Computed values

W3MoSSe7 (P3m1), +1% biaxial strain in the (0001) plane by GFN1-xTB (tight binding) => mean atomic volume 19 Å³/atom
Mo (Im-3m) by PBE => C44 101.0 GPa, νH 0.302, polycrystalline P-wave velocity 6.452 km/s, aggregate shear-wave velocity VS 3.436 km/s, θD^el 455.5 K [expt.: C44 110 GPa (bcc, single crystal, 298 K), Poisson's ratio 0.32 (isotropic), longitudinal speed of sound 6.25 km/s (polycrystal, 295 K), transverse speed of sound 3350 m/s (298 K), Debye temperature 450 K (compiled low-temperature limit)]